Calculated properties

When TaOsAgZn (P4mm) (at 8 GPa) is calculated with DFT (PBEsol), the lattice constant a is 3.280 Å, the lattice constant c is 5.551 Å, the density is 15.14 g/cm³, the mean distance to the nearest neighbour is 2.536 Å and the mean distance from the Ag site to its 14 nearest neighbours is 2.926 Å.
When HoMnB4 (Pbam) is calculated with DFT (PBE), the lattice constant a is 5.890 Å, the lattice constant b is 11.39 Å and the lattice constant c is 3.392 Å.
When W2MoO9 (P-3m1) is calculated with DFT (PBEsol), the lattice constant a is 5.378 Å, the lattice constant c is 6.584 Å, the density is 6.119 g/cm³, the mean distance to the nearest neighbour is 1.899 Å, the shortest distance from W to its first shell of neighbours is 1.904 Å and the longest distance from W to its first shell of neighbours is 1.904 Å.
We ran DFT (PBE) on Ta2CN (P-6m2) and found that its lattice constant a is 3.004 Å, its lattice constant c is 5.763 Å, its density is 14.31 g/cm³, its mean distance to the nearest neighbour is 2.249 Å, its shortest distance from C to its first shell of neighbours is 2.242 Å and its longest distance from C to its first shell of neighbours is 2.242 Å.
When ZrTiSn2S8 (P2/m) (+0.8% biaxial strain in the (001) plane) is calculated with PBE+D3(BJ), the lattice constant a is 6.379 Å, the lattice constant b is 3.613 Å, the lattice constant c is 11.22 Å, the density is 4.064 g/cm³, the mean distance to the nearest neighbour is 2.518 Å and the shortest distance from S to its first shell of neighbours is 2.461 Å.
We ran DFT (PBE) on ordered SnS0.2Te0.8 (I4/mmm) (-0.5% biaxial strain in the (001) plane) and found that its lattice constant a is 4.451 Å, its lattice constant c is 31.47 Å, its density is 6.053 g/cm³, its mean distance to the nearest neighbour is 3.063 Å, its shortest distance from Te to its first shell of neighbours is 3.129 Å and its longest distance from Te to its first shell of neighbours is 3.337 Å.
We ran DFT (PBE) on Ta3Co8Al (R3m) and found that its lattice constant a is 4.734 Å, its lattice constant c is 23.21 Å, its density is 11.52 g/cm³, its mean distance to the nearest neighbour is 2.481 Å, its shortest distance from Co to its first shell of neighbours is 2.349 Å and its longest distance from Co to its first shell of neighbours is 2.389 Å.
We ran DFT (PBEsol) on LiMgPt4 (P-6) (+3.6% biaxial strain in the (0001) plane) and found that its lattice constant a is 4.911 Å, its lattice constant c is 4.407 Å, its density is 14.64 g/cm³, its mean distance to the nearest neighbour is 2.738 Å, its shortest distance from Mg to its first shell of neighbours is 2.757 Å and its longest distance from Mg to its first shell of neighbours is 2.835 Å.
We ran PBE+D3(BJ) on HfWS2Se2 (P3m1) (at 0.5 GPa) and found that its lattice constant a is 3.379 Å, its lattice constant c is 24.63 Å, its density is 7.966 g/cm³, its mean distance to the nearest neighbour is 2.519 Å, its shortest distance from Hf to its first shell of neighbours is 2.501 Å and its longest distance from Hf to its first shell of neighbours is 2.645 Å.
When beta-Zn2P2O7 (C2/m) (at 3 GPa) is calculated with DFT (r2SCAN), the lattice constant a is 6.492 Å, the lattice constant b is 8.210 Å, the lattice constant c is 4.477 Å, the density is 4.375 g/cm³ and the mean distance to the nearest neighbour is 1.611 Å. Measurements on Zn2P2O7 (α, C2/c) at ambient pressure find a density of 4.13 g/cm³ (single crystal, X-ray density, X-ray diffraction).
When hexagonal iron(II) telluride (-1% uniaxial strain along [0001]) is calculated with DFT (PBEsol), the lattice constant a is 4.022 Å, the lattice constant c is 4.926 Å, the density is 8.827 g/cm³, the mean distance to the nearest neighbour is 2.546 Å, the shortest distance from Te to its first shell of neighbours is 2.629 Å and the longest distance from Te to its first shell of neighbours is 2.629 Å. In experiments on unstrained FeTe (NiAs type, P63/mmc), a = 3.8, c = 5.65 Å. In experiments on unstrained FeTe (P4/nmm), the density is 6.8 g/cm³.
When RuCuAl (Fmmm) (+0.8% uniaxial strain along [001]) is calculated with DFT (PBEsol), the lattice constant a is 4.627 Å, the lattice constant b is 7.625 Å, the lattice constant c is 9.033 Å, the density is 7.987 g/cm³, the mean distance to the nearest neighbour is 2.365 Å and the shortest distance from Ru to its first shell of neighbours is 2.344 Å.
When BaMnSe2 (R-3m) (at 6 GPa) is calculated with DFT (PBE), the lattice constant a is 4.145 Å, the lattice constant c is 20.16 Å, the density is 5.816 g/cm³, the mean distance to the nearest neighbour is 2.836 Å and the mean distance from the Mn site to its 6 nearest neighbours is 2.734 Å.
We ran PBE+D3(BJ) on CuSn5O6 (Cm) (at 10 GPa) and found that its lattice constant a is 9.818 Å, its lattice constant b is 5.217 Å, its lattice constant c is 6.685 Å, its density is 7.337 g/cm³, its mean distance to the nearest neighbour is 2.103 Å and its mean distance from the Cu site to its 4 nearest neighbours is 2.019 Å.
We ran DFT (PBE) on BaCo8P4 (I4/m) and found that its lattice constant a is 9.793 Å and its lattice constant c is 3.608 Å.
When Pd3AuCu4 (Pmm2) (-1% uniaxial strain along [001]) is calculated with DFT (PBEsol), the lattice constant a is 3.837 Å, the lattice constant b is 5.316 Å, the lattice constant c is 5.221 Å, the density is 12.01 g/cm³, the mean distance to the nearest neighbour is 2.566 Å and the shortest distance from Cu to its first shell of neighbours is 2.539 Å.
We ran DFT (PBEsol) on LaBiScAlO6 (I-4) and found that its lattice constant a is 5.480 Å, its lattice constant c is 7.850 Å, its density is 7.266 g/cm³ and its mean distance to the nearest neighbour is 2.025 Å.
When V3GeN (Cmcm) (at 5 GPa) is calculated with DFT (r2SCAN), the lattice constant a is 3.004 Å, the lattice constant b is 9.910 Å, the lattice constant c is 7.697 Å, the density is 6.943 g/cm³, the mean distance to the nearest neighbour is 2.087 Å and the shortest distance from Ge to its first shell of neighbours is 2.525 Å.
When ordered CuS0.5Se0.5 (P3m1) is calculated with DFT-LDA, the lattice constant a is 3.786 Å, the lattice constant c is 16.65 Å, the density is 5.742 g/cm³ and the mean distance to the nearest neighbour is 2.245 Å.
When SnGe2SiO8 (Cmm2) (-2% biaxial strain in the (001) plane) is calculated with DFT (PBE), the lattice constant a is 6.184 Å, the lattice constant b is 6.306 Å, the lattice constant c is 5.979 Å, the density is 5.984 g/cm³, the mean distance to the nearest neighbour is 1.850 Å and the shortest distance from O to its first shell of neighbours is 1.787 Å.
When ordered InP0.6As0.4 (Cm) (-0.5% uniaxial strain along [001]) is calculated with DFT (r2SCAN), the lattice constant a is 14.03 Å, the lattice constant b is 4.240 Å, the lattice constant c is 10.32 Å, the density is 5.072 g/cm³, the mean distance to the nearest neighbour is 2.572 Å and the shortest distance from As to its first shell of neighbours is 2.625 Å.
When EuGaO3 (C2/m) (-1.6% uniaxial strain along [100]) is calculated with DFT (PBEsol), the lattice constant a is 12.70 Å, the lattice constant b is 3.698 Å, the lattice constant c is 5.831 Å, the density is 6.552 g/cm³, the mean distance to the nearest neighbour is 1.972 Å and the shortest distance from Eu to its first shell of neighbours is 2.283 Å.
We ran PBE+U on Sr2Cu2VO5 (Immm) and found that its lattice constant a is 3.464 Å, its lattice constant b is 4.010 Å and its lattice constant c is 19.25 Å.
We ran DFT (r2SCAN) on SnGeSi2O8 (Immm) (+1% uniaxial strain along [100]) and found that its lattice constant a is 5.794 Å, its lattice constant b is 6.109 Å, its lattice constant c is 6.285 Å, its density is 5.606 g/cm³, its mean distance to the nearest neighbour is 1.822 Å and its shortest distance from Ge to its first shell of neighbours is 1.869 Å.
We ran DFT (r2SCAN) on stibiocolumbite (SbNbO4) (+0.5% biaxial strain in the (001) plane) and found that its lattice constant a is 5.594 Å, its lattice constant b is 4.958 Å, its lattice constant c is 11.89 Å, its density is 5.615 g/cm³, its mean distance to the nearest neighbour is 1.923 Å and its shortest distance from Sb to its first shell of neighbours is 2.019 Å. Experimentally, SbNbO4 (Pna21) has a = 5.557, b = 4.932, c = 11.795 Å (diffraction, on the paper's own axes). Experimentally, unstrained SbNbO4 (stibiocolumbite, Pna21) has a density of 5.68 g/cm³.
When ScTaO4 (P-4m2) (at 10 GPa) is calculated with DFT-LDA, the lattice constant a is 3.425 Å, the lattice constant c is 4.975 Å, the density is 8.249 g/cm³, the mean distance to the nearest neighbour is 2.000 Å and the shortest distance from Ta to another atom is 1.971 Å.
When Ru2CoCu (Pmmm) is calculated with DFT (PBEsol) (remark: doubtful), the lattice constant a is 2.565 Å, the lattice constant b is 3.672 Å, the lattice constant c is 5.133 Å, the density is 11.15 g/cm³, the mean distance to the nearest neighbour is 2.533 Å and the shortest distance from Co to its first shell of neighbours is 2.565 Å.
We ran DFT (PBE) on cristobalite-type boron phosphate (I-4) (-1.5% uniaxial strain along [110]) and found that its lattice constant a is 4.402 Å, its lattice constant c is 6.743 Å, its density is 2.689 g/cm³, its mean distance to the nearest neighbour is 1.484 Å, its shortest distance from O to its first shell of neighbours is 1.472 Å and its longest distance from O to its first shell of neighbours is 1.543 Å. In the lab, BPO4 (tetragonal, I-4) shows a density of 2.804 g/cm³ (X-ray density, grown by chemical transport). In the lab, unstrained BPO4 (high-cristobalite type, I-4) shows a = 4.334 Å.
When Ti5C2N3 (R-3m) (-1% biaxial strain in the (0001) plane) is calculated with DFT (PBEsol), the lattice constant a is 2.969 Å, the lattice constant c is 36.98 Å, the density is 5.391 g/cm³, the mean distance to the nearest neighbour is 2.104 Å, the shortest distance from Ti to its first shell of neighbours is 2.094 Å and the longest distance from Ti to its first shell of neighbours is 2.126 Å.
We ran DFT (PBEsol) on a 2D form of FeCrO4 (iron(II) chromate) and found that its lattice constant a is 2.818 Å, its lattice constant b is 4.925 Å, its mean distance to the nearest neighbour is 1.881 Å, its height between the outermost atoms is 1.899 Å, its shortest distance from Fe to its first shell of neighbours is 1.875 Å and its longest distance from Fe to its first shell of neighbours is 1.895 Å.
When LaVRe2Si (C2/m) is calculated with DFT (PBE), the lattice constant a is 22.58 Å, the lattice constant b is 4.165 Å, the lattice constant c is 4.155 Å and the β of the conventional cell is 100.6 °.
When MgCo6Ge6 (P6/mmm) is calculated with DFT (PBEsol), the lattice constant a is 4.993 Å, the lattice constant c is 7.626 Å, the density is 8.206 g/cm³ and the mean distance to the nearest neighbour is 2.417 Å. When it is measured, a = 5.071, c = 7.745 Å (diffraction).